Simulation summary

Formula	Symmetry	Case	Theory	Remark	V/N [A^3/atom]	lab value
ordered Sn0.25Ge0.75	R3m, rhombohedral	ε_biax = -0.5% in the (0001) plane	SevenNet-l3i5 (machine-learned potential)	-	26	-
SrMgAsCl	R3m	-	r²SCAN	-	28	-
dhcp palladium	-	uniaxially strained by -1.6% along [11-20]	HSE12s	-	15	unstrained Pd (Fm-3m): volume = 14.75 Å³/atom (diffraction)
Sc2S3 (scandium sesquisulfide)	P-3m1, trigonal	-	r²SCAN+D3(BJ)	-	21	-
Co4CuAgAl4	Pm, monoclinic	-	r²SCAN	doubtful	13	-
ordered Ba0.5Ca0.5SnTe2	P2/m, monoclinic	-	PET-OMAD-S (machine-learned potential)	-	34	-
Tl3SbS3	R3m, rhombohedral	-	r²SCAN	-	29	-
Cu2TlAlSe2S2	P1, triclinic	-	LDA	-	21	-
CuAl6Ge2	P-62m	-	OFR2	-	16	-
CaF2 (calcium fluoride)	Fm-3m, cubic	-	PET-OMAD-S (machine-learned potential)	-	13	volume = 13.59 Å³/atom (298 K, diffraction)
CdFeSn	P4/nmm, tetragonal	-	rVV10	-	20	-
ordered Al0.25In0.75O	Amm2, orthorhombic	-	r²SCAN	-	17	-
ordered Sn0.375Si0.125Ge0.5	Cm, monoclinic	-	GGA-PBEsol	-	27	-
GeTe2 (germanium ditelluride)	Pbcn, orthorhombic	-	vdW-DF3-opt2	-	30	-
ZrPd5	Cmmm, orthorhombic	-	WC	-	15	-
V2MoRu	Fm-3m, cubic	-	WC	-	14	-